1. CuNi2Hf [I4/mmm, No. 139]: PBEsol volume 12.9 Å^3/atom
2. Ti5TaC3 [R3, No. 146]: PBEsol (remark: without LO-TO splitting) top zone-centre optical mode 680 cm-1
3. Ba3V2O8 (barium orthovanadate) [R-3m, No. 166]: r2SCAN computed band gap 4.19 eV [experiment: optical gap 3.57 eV (powder, diffuse reflectance edge)]
4. In4SOTe4 [Imm2]: PBEsol volume 39.4 Å^3/atom
5. Zr2TiS2Se4 [C2/m, No. 12], +2.25% biaxial strain parallel to (010), zero out-of-plane strain: r2SCAN+D3(BJ) strain-induced change in total energy 6.427 meV/atom, average in-plane stress (tensile positive) 1.843 GPa
6. Mn3Pt2 [P4/mmm], -1% uniaxial strain along [100]: WC (remark: not the ground state; doubtful) electronic density of states near the Fermi level (within about 0.2 eV) 0.745 states/eV per atom, spin polarization ratio near the Fermi energy 11.41 %, largest single-site spin moment (m_max) 3.805 Bohr magnetons
7. fluorite-type strontium dichloride, -1.5% biaxial strain parallel to (001): LDA volume 25.7 Å^3/atom [experiment: unstrained SrCl2 (Fm-3m): volume 28.30 Å³/atom (diffraction)]
8. W7Ag [C2/m]: r2SCAN e-ph coupling constant 0.318, mean free path of electrons at 300 K 9.393 nm
9. MgCa5Se6 [Cm, No. 8]: HSE06 computed band gap 3.92 eV
10. GaSc5N6 [Cm, No. 8]: r2SCAN mean high-frequency relative permittivity 6.062, static refractive index n(0) averaged over directions 2.462
11. HfNb2AlC4 [Pmmm]: r2SCAN-L (remark: doubtful: it includes the strain energy of another functional's geometry) E_form -0.53 eV atom⁻¹
12. CuAg2Co3 [C2/m, No. 12]: rev-vdW-DF2 electronic density of states near the Fermi level (within about 0.2 eV) 0.869 states/eV per atom, spin polarization ratio near the Fermi energy -62.40 %, largest single-site spin moment (m_max) 1.635 Bohr magnetons
13. GaPt2TiCa [I-4m2, No. 119]: PBEsol (remark: without LO-TO splitting) top zone-centre optical mode 260 cm-1
14. FeBr4 [Cmmm, No. 65]: r2SCAN+rVV10 (remark: doubtful: it relaxed to a cell whose proportions differ from the given one's by over 8%) maximum zone-centre vibrational frequency of the computational cell 229.4 cm-1, largest single-site spin moment (m_max) 3.649 Bohr magnetons
15. ordered Zr0.5Ti0.5O2 [C2, No. 5], +3% biaxial strain parallel to (001): PET-MAD-S 1.6 (machine-learned potential) strain-induced change in total energy 14.85 meV/atom, average in-plane stress (tensile positive) 5.954 GPa
16. Al3BP3As [Pmm2, No. 25], +0.75% biaxial strain parallel to (001): PBEsol lowest optical phonon frequency at Γ (imaginary shown as negative) 88.42 cm-1
17. Zr2As2S [I4/mmm]: rSCAN E_form -1.02 eV atom⁻¹
18. ZnTeO4 [P2/c]: HSE06 (remark: doubtful: two programs disagree under PBEsol) computed band gap 2.92 eV
19. BiGa2Co4Nb4Sb [I-4, No. 82]: LDA+U volume 15.8 Å^3/atom
20. Ge6S2SeTe3 [C2/m]: PBEsol (remark: without LO-TO splitting) top zone-centre optical mode 174 cm-1
21. Hg2Cd5S6Se [Imm2, No. 44], uniaxially strained by -1% along [100]: HSE06 computed direct band gap 1.157 eV, strain-induced change in total energy 0.428 meV/atom, uniaxial stress (tension positive) -0.520 GPa
22. CoO [P42/mmc], on the lattice of CrO: HSE06 (remark: doubtful; without LO-TO splitting) top zone-centre optical mode 651 cm-1 [experiment: unstrained CoO (distorted rocksalt, antiferromagnetic, Fm-3m): highest zone-centre phonon 363.1 cm⁻¹ (single crystal, 8 K, infrared reflectivity)]
23. B2Cl3I3 [Pm]: SCAN (remark: doubtful: it includes the strain energy of another functional's geometry) E_form -0.68 eV atom⁻¹
24. ordered CaCuP0.5As0.5 [P-6m2, No. 187], uniaxially strained by -1.6% along [1-100]: r2SCAN lowest optical phonon frequency at Γ (imaginary shown as negative) 90.01 cm-1